Simulation summary

When farringtonite magnesium phosphate (P2_1/c) is calculated with r2SCAN, the volume is 12.2 Å3/atom. Experimentally, Mg3(PO4)2 (P21/c) has a volume of 10.99 Å³/atom (diffraction). We ran r2SCAN on MnGa2S4 (I-4) and found that its bulk elastic modulus is 45 GPa. When Ba2Al5As5 (P3m1) is calculated with r2SCAN, the bulk elastic modulus is 59 GPa. When PtPr2S5 (Pbam) (elements: metals) is calculated with r2SCAN, the formation energy of the most stable exchange antisite pair is 3.66 eV. When In2Tl2PtPd3Ba2 (Pm) is calculated with r2SCAN, the ρ is 9.38 g/cc, the formation energy with respect to competing phases is 44 meV atom⁻¹, the crystal binding energy relative to isolated atoms is 3.70 eV/atom and the total DOS at the Fermi energy is 0.58 per eV per atom. When Zr4HgSr23O32 (Amm2) is calculated with r2SCAN, the net spin moment is 0.00 μB/atom. When Ir5MnY2B2(101) (P4/mbm) is calculated with r2SCAN, the surface energy γ is 2.12 J/m2. We ran r2SCAN on a neutral missing Al atom (V_Al) in Al30MgO45 (R3) (under aluminum-rich conditions) and found that its defect formation enthalpy ΔHf is 3.03 eV. When ZnSrF4 (I4_1/a) is calculated with r2SCAN, the bulk elastic modulus is 66 GPa. We ran r2SCAN on the (11-2) surface of LiCaB9 (C2/m) and found that its VBM depth below vacuum is 3.58 eV. When NbMg5LiO8 (Immm) is calculated with HSE06, the volume is 10.2 Å3/atom. When Al2BeSiN4 (I-42m) is calculated with HSE06, the volume is 9.4 Å3/atom.